Al$_2$WCo$_2$ (I4/mmm) | DFT-HSE06 (remark: doubtful: the cell is unstable against strain in DFT) | single-crystal elastic constant C11: 91.36 GPa | single-crystal elastic constant C12: 287.5 GPa | single-crystal elastic constant C13: 98.90 GPa | single-crystal elastic constant C33: 222.0 GPa | single-crystal elastic constant C44: 85.51 GPa
Fe5Ir (Amm2), +0.75% shear strain between [100] and [001] | HSEsol | calculated electronic band gap: 0.00 eV
Ca$_6$LiNa$_2$N$_3$Se$_3$ (C2/m), +3% biaxial strain in the (100) plane, other dimensions held | DFT-HSE06 | calculated electronic band gap: 1.72 eV
TiMo3S2Se6 (P3m1) | r2SCAN+D3(BJ) | spectral reflectance at 589 nm: 39.53 % | refractive index at a wavelength of 589 nm: 4.286 | k at 589 nm: 0.642 | refractive index at a wavelength of 193 nm: 1.334 | k at 193 nm: 2.136
AlScCd$_4$O$_7$ (P6$_3$/mmc), on the lattice of Zn4ScAlO7 | DFT-HSE06 | calculated electronic band gap: 2.26 eV
Co9AuSn2 (P-3m1) | DFT-HSE06 | calculated electronic band gap: 0.00 eV
Al$_4$CoSc$_2$Ge$_2$ (I4/mmm) | AM05 | mean density of states in a window of roughly ±0.2 eV centred on E$_F$: 0.265 states/eV per atom
GaZnLa (Imm2) | rMS-RPBEl (remark: doubtful: it includes the strain energy of another functional's geometry) | formation energy: -0.57 eV per atom
BiAuSr (P6$_3$/mmc) | DFT-r2SCAN | volume per atom: 30.1 Å3/atom; vs measured: volume 28.80 Å³/atom (diffraction)
ReRh$_3$As$_4$ (Pm), +2% biaxial strain in the (001) plane | DFT-r2SCAN | mean density of states in a window of roughly ±0.2 eV centred on E$_F$: 0.553 states/eV per atom | E$_{strain}$: 10.32 meV/atom | mean in-plane stress (negative in compression): 4.965 GPa
Y2FePt3Si4 (P-4m2) | DFT-PBEsol | mean density of states in a window of roughly ±0.2 eV centred on E$_F$: 0.409 states/eV per atom | arithmetic mean of the Voigt and Reuss shear moduli: 69.46 GPa | E$_{VRH}$: 183.5 GPa | single-crystal elastic constant C11: 251.9 GPa | single-crystal elastic constant C12: 113.2 GPa | single-crystal elastic constant C13: 139.7 GPa
ordered Sn$_2$Si$_2$H$_3$Cl$_5$ (P$\bar{1}$) | rVV10 | bulk elastic modulus: 8 GPa